C$_{4}$H$_{7}$BrINTe$_{2}$ [Cc], +2% [001] uniaxial strain | PBE0-1/3 | computed smallest direct gap 4.070 eV
C$_{10}$H$_{10}$O$_{4}$S$_{2}$ [P-1], P = 4 GPa | SevenNet-l3i5+D3(BJ) (machine-learned potential) | volume 8 Å³/atom; vs measured: C10H10O4S2 (P-1) at ambient pressure: volume 10.29 Å³/atom (296 K, diffraction)
InBAsSb [P4/mmm] | PBEsol | bulk modulus 80 GPa
vanadium iron germanide (V$_{4}$Fe$_{5}$Ge) [P4/mmm] | PBEsol | volume 11 Å³/atom